DFT results

Crystal  Symmetry  Case  Functional  Remark  Result  experimental value
BaHgO₂  No. 166  -  DFT-LDA  -  volume 23 Å³ per atom  BaHgO2 (P6322): volume = 20.59 Å³/atom (diffraction)
wurtzite GaN  No. 186  +1.5% biaxial strain in the (0001) plane, other dimensions held  Stillinger-Weber (force field)  -  energy difference ΔE with respect to the unstrained lattice 7.839 meV/atom; average of the two in-plane principal stresses (tension taken as positive) 7.120 GPa  -
L12 LuAl₃  -  -  WC  -  density of electronic states g(E) within roughly 0.2 eV on either side of the Fermi level 0.321 states/eV per atom; mean magnitude of the group velocity on the Fermi surface 7.489 10⁵ m/s  -
NbRuRhAl  No. 99  -  DFT (PBEsol)  -  E_form -0.6 eV per atom  -
Hf4CN2  I4/mmm  -  PET-MAD-S 1.6 (machine-learned potential)  -  isotropic shear modulus μ (Hill approximation) 147.3 GPa; VRH Young's modulus 351.7 GPa; elastic stiffness coefficient c11 440.4 GPa; elastic stiffness coefficient c12 81.50 GPa; elastic stiffness coefficient c13 77.13 GPa; elastic stiffness coefficient c33 373.6 GPa  -
ordered Mg₀.₂₅Zn₀.₇₅O  No. 8  -  DFT (PBEsol)  -  bulk modulus B0 139 GPa  -
hexagonal WSi₂  -  -  DFT (PBEsol)  without LO-TO splitting  top zone-centre optical mode 419 cm^-1  WSi2 (I4/mmm): highest zone-centre phonon = 450 cm⁻¹ (film, Raman scattering)
NbV2B6  R-3m  -  DFT (PBEsol)  -  density of electronic states g(E) within roughly 0.4 eV on either side of the Fermi level 0.417 states/eV per atom; isotropic shear modulus μ (Hill approximation) 234.0 GPa; VRH Young's modulus 555.9 GPa; highest zone-center phonon frequency of the computed cell 927.0 cm^-1; excess enthalpy over a mechanical mixture of P6/mmm NbB₂ and P6/mmm VB₂ 34.76 meV/atom; Poisson's ratio from the Hill-averaged bulk and shear moduli 0.188  -